First-principles data

## cubic In2O [Pn-3m]
LDA results
mean atomic volume: 20.1 A^3/atom

## orthorhombic MnCoPtNi [Pmmm]
PBE results
lattice parameter a: 3.681 Å
b-axis lattice constant: 3.694 Å
unit cell dimension c: 3.729 Å
ρ: 12.04 g/cc
average nearest-neighbor distance: 2.608 Å
shortest Ni nearest-neighbour distance: 2.608 Å

## rhombohedral InGaAl3N5 [R3m], -2% biaxial strain in the (0001) plane
PBE results
electron band mass: 0.24 m₀

## Ni3HgC [Pm-3m]
LDA (VWN) results
near-Fermi-level density of states (DOS, window half-width ≈ 0.2 eV): 0.811 states/eV per atom

## tetragonal TiNbPt4Al2 [P4/mmm]
revTPSS results
remark: doubtful: it includes the strain energy of another functional's geometry
E_form: -0.78 eV atom⁻¹

## tetragonal Pb4SnSe5 [I4/mmm], +3% biaxial strain in the (001) plane
GFN1-xTB (tight binding) results
strain energy per atom: 38.34 meV per atom
average in-plane stress (σ_xx + σ_yy)/2 (tensile > 0): 7.537 GPa

## tetragonal BaSrTi2O6 [P4mm]
PBE+U results
computed lowest direct bandgap: 2.686 eV
expt.: BaSrTi2O6 (alloy, Pm-3m): smallest direct gap 3.96 eV (film, optical transmittance)

## VOCl, ultrathin sheet, -1% biaxial strain in its plane
vdW-DF-C09 results
net magnetization: 0.67 μB/atom

## vacancy-ordered double perovskite Cs2SnCl6 [Fm-3m]
MACE-MPA-0 (machine-learned potential) results
incompressibility: 9 GPa

## orthorhombic TaNbN2 [Pmm2]
PBE results
mean atomic volume: 10.9 A^3/atom

## orthorhombic Hf2ZrNbO8 [Pmm2], +1.2% biaxial strain in the (010) plane
LDA results
mean atomic volume: 10.6 A^3/atom

## trigonal MgZn2Se3 [P3m1]
PBEsol results
Debye temperature derived from elastic moduli: 256.8 K

## monoclinic TaNb2N3 [P2/m]
PBE results
remark: doubtful: it includes the strain energy of another functional's geometry
E_form: -1.02 eV atom⁻¹

## cubic Cs2CdPbF6 [Fm-3m]
PET-MAD-S 1.6 (machine-learned potential) results
incompressibility: 52 GPa

## monoclinic Ti3CN2 [P2_1/m], -3% biaxial strain in the (001) plane
PBE results
near-Fermi-level density of states (DOS, window half-width ≈ 0.4 eV): 0.344 states/eV per atom
strain energy per atom: 33.95 meV per atom
average in-plane stress (σ_xx + σ_yy)/2 (tensile > 0): -19.14 GPa

## monoclinic NaLaAg2Zn2 [Cm], +1.6% uniaxial strain along [010]
PET-MAD-S 1.6 (machine-learned potential) results
mean atomic volume: 21.8 A^3/atom

## HfTiO4 [I41/amd]
PBE results
mean atomic volume: 12.3 A^3/atom

## beta-Ge3N4 [P63/m]
PET-MAD-S 1.6 (machine-learned potential) results
mean atomic volume: 12.3 A^3/atom

## hexagonal InGaO3
GW (G0W0@PBE) results
computed energy band gap: 3.19 eV
expt.: InGaO3 (β-Ga2O3 type, C2/m): band gap 3.3 eV (approximate)

## tetragonal CsRe2P2 [I4/mmm]
r2SCAN results
lowest optical phonon frequency at Γ (imaginary shown as negative): 61.77 1/cm

## tetragonal CaNi2As2 [I4/mmm]
PBE results
near-Fermi-level density of states (DOS, window half-width ≈ 0.2 eV): 0.524 states/eV per atom

## ScGaS3 [P3m1], at 0.5 GPa
PBE+D3(BJ) results
lattice parameter a: 3.679 Å
unit cell dimension c: 8.824 Å
ρ: 3.384 g/cc
average nearest-neighbor distance: 2.348 Å
longest S bond length in the first coordination shell: 2.481 Å
relative change in volume ΔV/V_0: -1.155 %

## trigonal Zn2SSe [P3m1]
PW91 results
computed lowest direct bandgap: 1.527 eV

## orthorhombic PtCoNi2B2 [Fmm2], on the lattice of FeCoNi2B2
LDA results
near-Fermi-level density of states (DOS, window half-width ≈ 0.2 eV): 0.650 states/eV per atom
DOS spin polarization near E_F: -0.56 %
largest single-site spin moment (m_max): 0.554 μB